When GaInSTe2 (Cc, #9) (-1.5% biaxial strain in the (001) plane, other dimensions held) is calculated with r2SCAN (remark: without LO-TO splitting), the highest Γ-point phonon frequency is 372 cm⁻¹. When ordered Sc0.2Ga0.6In0.2N (Imm2, #44) is calculated with r2SCAN, the ΔEf is -0.5 eV/atom. When lutetium zinc titanium oxide (Lu2ZnTiO6) (R-3, #148) is calculated with r2SCAN, the ΔEf is -3.2 eV/atom. When LaNRu2Si2 (I4/mmm, #139) is calculated with PET-OMat-S (machine-learned potential) (remark: without LO-TO splitting), the highest Γ-point phonon frequency is 959 cm⁻¹. When Pb4S2SnTe3 (Cm, #8) is calculated with PBEsol, the mean radius of the first coordination shell around the lead site is 3.134 Å. When ScPdAuZn intermetallic (F-43m, #216) is calculated with MACE-MPA-0 (machine-learned potential), the Voigt–Reuss–Hill shear modulus is 15.17 GPa, the Hill Young's modulus EH is 43.38 GPa, the elastic modulus C11 is 104.0 GPa, the elastic modulus C12 is 101.3 GPa, the elastic modulus C44 is 44.34 GPa and the Poisson's ratio (Voigt–Reuss–Hill average) is 0.429. When lithium silver lead bromide (LiAgPb2Br6) (R3, #146) (on the lattice of LiAgPb2Cl6) is calculated with SCAN, the computed minimum vertical band gap is 3.112 eV. We ran HSE06 on C2GaSc4ZnZr2 (I4/mmm, #139) and found that its polycrystalline transverse sound velocity is 4.549 km s⁻¹ and its θD from elastic constants is 569.7 K. When lead tin telluride (PbSn4Te5) (R-3m, #166) is calculated with PBEsol, the ΔEf is -0.3 eV/atom. When strontium platinum oxide (Sr2PtO4) (Cmmm, #65) is calculated with r2SCAN, the conduction-band effective mass is 1.63 mₑ. We ran PBEsol on zircon-type LuO4V (at 6 GPa) and found that its average volume per atom is 12 Å3/atom. In experiments on LuO4V (I41/amd) at ambient pressure, the volume is 12.80 Å³/atom (298 K, diffraction). We ran mBEEF on lanthanum chromium cobalt oxide (La2CrCoO6) (R-3, #148) (remark: doubtful: it includes the strain energy of another functional's geometry) and found that its mixing energy relative to LaCoO3 and LaCrO3 in the R-3c structure is 105.0 meV/atom.